1. ilmenite CdSnO3 (R-3): PET-MAD-S 1.6 (machine-learned potential) cell volume per atom 13.0 Å^3/atom
2. Co5Mo2Ni4W (Pmm2): SevenNet-l3i5 (machine-learned potential) cell volume per atom 11.8 Å^3/atom
3. C2H8FN4O4P (Cc), -1% uniaxial strain along [001]: r2SCAN+D3(BJ) cell volume per atom 9.0 Å^3/atom [experiment: unstrained C2H8FN4O4P (Cc): volume 9.40 Å³/atom (120 K, diffraction)]
4. ClCs3F5Rh (Cm): PET-MAD-S 1.6 (machine-learned potential) cell volume per atom 26.7 Å^3/atom
5. chalcopyrite AgInTe2: N12-SX cell volume per atom 34.2 Å^3/atom [experiment: volume 33.02 Å³/atom (diffraction)]
6. HfPo (Fm-3m): r2SCAN+SOC cell volume per atom 27.1 Å^3/atom [experiment: HfPo (P63/mmc): volume 23.95 Å³/atom (diffraction)]
7. AlB2-type CrB2 (P6/mmm), +1% biaxial strain in the (0001) plane: DFT-HSE06 (remark: doubtful) cell volume per atom 8.1 Å^3/atom [experiment: unstrained CrB2 (P6/mmm): volume 7.82 Å³/atom (diffraction)]
8. Fe2Cu3Ge (P63/mmc): SevenNet-l3i5 (machine-learned potential) cell volume per atom 13.0 Å^3/atom
9. CaO6TeZr (P312): PET-OMat-S (machine-learned potential) cell volume per atom 14.2 Å^3/atom
10. Hg2Te3Zn (Cmc2_1): Stillinger-Weber (force field) cell volume per atom 31.8 Å^3/atom
11. BaGa2HfO6 (R-3): DFT-HSE06 cell volume per atom 15.0 Å^3/atom
12. BrCl5K2Te (I4mm): DFT-HSE06 cell volume per atom 31.4 Å^3/atom
13. B4C2RhRu3Y2 (C222): MACE-MPA-0 (machine-learned potential) cell volume per atom 12.3 Å^3/atom
14. Ga2Ti (Cmmm), -2.4% uniaxial strain along [010]: CHGNet 0.3.0 (machine-learned potential) cell volume per atom 15.8 Å^3/atom
15. Cu2S4SiSr (I-42m): DFT-r2SCAN cell volume per atom 19.7 Å^3/atom
16. MoPt3 (Pm-3m), +1.5% biaxial strain in the (001) plane: SevenNet-0 (machine-learned potential) cell volume per atom 15.8 Å^3/atom